With DFT-HSE06, we obtain for MgGeN$_2$ (I-42d, no. 122) a calculated bandgap of 4.0 eV. In experiments on MgGeN2 (Pna21), the band gap is 4.28 eV (film, optical transmittance). Calculations on Li$_2$Mg$_2$GeSe (R-3m, no. 166) (temperature: 300) with Boltzmann equation in PET-MAD, on a structure that the potential relaxed and DFT didn't yield an average phonon thermal conductivity at 300 K from Boltzmann transport with an ML potential of 4.57 W/(m K), a κ$_L$ along the highest-κ$_L$ direction (BTE, MLIP, 300 K) of 4.69 W/(m K), a smallest principal value of the MLIP-based BTE lattice thermal conductivity tensor at 300 K of 4.33 W/(m K), a highest-to-lowest directional ratio of lattice thermal conductivity κ$_l$ at 300 K obtained by solving the BTE with a machine learning potential (MLP) of 1.08, a mean phonon thermal conductivity κ$_{ph}$ at 300 K for isotopically pure material (Boltzmann transport, machine-learned force field) of 4.72 W/(m K) and a MLIP-predicted mean relative line width of the phonon modes at 300 K from the Peierls-Boltzmann equation of 2.17 %. With DFT-HSE06, we obtain for SnRe2O6 (P-31m, No. 162) a calculated bandgap of 1.1 eV. With a photodiode's simulation (drift-diffusion, with HSE06's gap and AMSET on r²SCAN's bands), we obtain for GaAlN2 (Pna21) a photodiode cut-off frequency of 22.84 GHz, a bandwidth-efficiency product (BEP) of 22.84 GHz, a saturation photocurrent density of 1637.2 A/cm² and a QE at 248 nm of 100 %. With DFT-r2SCAN, we obtain for the (118) face of TaMo$_3$ (P4/nmm, no. 129) a work function Φ of 4.0 eV. Calculations on KIrSe$_2$ (R-3m, no. 166) with r²SCAN+rVV10 yield an average volume per atom of 22 Å³ per atom. Calculations on Li$_3$TaTe$_4$ (P-43m, no. 215) with DFT-r2SCAN yield a compression modulus of 8 GPa. With r²SCANh, we obtain for Na$_3$AgAu$_2$Se$_3$ (Pnma, no. 62) a magnetic moment per atom of 0.0 μB/atom.